How well do first-principles methods describe Sm3Re2O9 (P-1)?

Volume
- calculated, r2SCAN: 12.95 Å³/atom
- lab: 12.95 Å³/atom (diffraction)